Computed values

The (0001) face of β-Si₃N₄ [P6₃/m] (slab thickness = 4.4 Å) was studied in MACE-MPA-0+D3(BJ) (machine-learned potential), where its surface energy equals 3.0 J/m2. Measurements on Si3N4 (phase not stated) find a mean surface energy of 1.8 J/m² (clean powder).
Sb₂S₃ [Pnma] was studied in PBE+D3(BJ), where its volume per atom equals 23 Å³/atom. In the lab, Sb2S3 (Pnma) shows a volume of 24.37 Å³/atom (diffraction).
A neutral O vacancy (site 2 of 5) in Mg2CdZn2O5 [R3m] (30-atom cell) was studied in DFT (PBEsol), where its calculated largest Eg near the Fermi energy equals 0.234 eV and its calculated energy gap between occupied and unoccupied states equals 0.234 eV.
Within DFT-LDA, the (1 1 0) face of β-brass (CuZn) [Pm3̄m] (slab thickness = 4.2 Å) is found to have a mean density of states in a window of roughly ±0.2 eV centred on EF of 0.498 states/eV per atom.
Within HSE06@PBE, a v_Se⁰ center (site 1 of 3) in ordered InSe₀.₇₅S₀.₂₅ [P3m1] (32-atom supercell) is found to have a calculated largest Eg near the Fermi energy of 0.826 eV and a calculated energy gap between occupied and unoccupied states of 0.826 eV.
The (112̄0) face of MgGeN₂ [P3m1] (slab thickness = 6.4 Å) was studied in HSE06@PBE, where its calculated bandgap energy equals 2.3 eV. As measured, MgGeN2 (Pna21) has a band gap of 4.28 eV (film, optical transmittance).
Within rev-vdW-DF2, a v_Ta⁰ center (site 2 of 2) in ordered Ta₀.₆Nb₀.₄C [C2/m] (30-atom supercell) is found to have a mean density of states in a window of roughly ±0.4 eV centred on EF of 0.273 states/eV per atom.
An As_Se center in Sn₂SeO₃ [R3̄m] (1 in every 4 substituted) was studied in DFT (PBEsol), where its substitutional energy equals 2.2 eV.
Within DFT-LDA, a nanosheet of W₂MoS₃Se₃ [Cm] (2L) (remark: doubtful) is found to have an ionization energy of 5.6 eV.
Within SevenNet-0+D3(BJ) (machine-learned potential), Ba substituting for Sr in cubic SrF2 [Fm-3m] (1 in 8) is found to have a substitutional energy of 0.4 eV.
The (11-20) surface of Sn2GeSi [R3m] (6.5 Å film, hydrogen-capped) was studied in PET-OMAD-S (machine-learned potential), where its surface energy referenced to the bulk and molecular H₂ equals 0.355 J/m2.
W2MoPtTe8 [Pm] was studied in r2SCAN+D3(BJ), where its mass density equals 8.981 g/cm^3, its mean distance to the closest neighbouring atom equals 2.707 Å, its lattice constant a equals 6.301 Å, its b-axis lattice constant equals 3.605 Å, its unit-cell edge length c equals 13.74 Å and its conventional-cell β equals 95.70 °.
Within PET-MAD-S 1.6 (machine-learned potential), NbSi₂C₃ [P3m1] is found to have a formation energy of -0.1 eV/atom.
Within DFT (PBE), a neutral C vacancy (5-fold site) in rhombohedral Al4C3 [R-3m] (28-atom cell) is found to have an avg. 1NN radial relaxation around the defect (+ outward, − inward) of -0.009 Å and a displacement d_max of the most displaced host atom of 0.242 Å.
Within PBE+D3(BJ), the (112̄0) face of ordered AlP₀.₂As₀.₈ [R3m] (slab thickness = 8.0 Å) is found to have an ionization energy of 5.5 eV.
Within DFT-LDA, the (0 0 1) face of α-cristobalite SiO₂ (slab thickness = 8.6 Å) is found to have an electron affinity of 4.5 eV. Experiment gives SiO2 (amorphous) an electron affinity of 0.9 eV (298 K).
AgInTe₂ [R3̄m] was studied in DFT-LDA, where its mean density of states in a window of roughly ±0.4 eV centred on EF equals 0.481 states/eV per atom.
Within optB88-vdW, an As_O center (next to 2 Rh and 1 Ru) in RuRhO₄ [P2₁/c] (12.5% As substitution) is found to have a mean density of states in a window of roughly ±0.4 eV centred on EF of 0.528 states/eV per atom.
Within DFT-LDA, the (112̄0) face of ordered PbS₀.₆Te₀.₄ [R3̄m] (slab thickness = 4.3 Å) is found to have an electron affinity of 3.6 eV.
An Al_Si center in TaSiAs [P4/nmm] (1 in every 8 substituted) was studied in DFT (PBEsol), where its substitutional energy equals 0.6 eV.
Within DFT (PBE), a Te_As center in B₂NAs [P4̄m2] (1 in every 8 substituted) is found to have a substitutional energy of 3.7 eV.
Within DFT (PBEsol), a Cuᵢ⁰ center in GeSi₂N₄ [P2₁/m] (28-atom supercell) is found to have a displacement d_max of the most displaced host atom of 0.128 Å.
Fe₃Co [Immm] was studied in DFT (PBEsol), where its volume per atom equals 11 Å³/atom.
Within PW91, the (0 1 0) face of marcasite FeTe₂ [Pnnm] (slab thickness = 6.2 Å) (remark: doubtful: it includes the strain energy of another functional's geometry) is found to have a surface energy of 1.0 J/m2.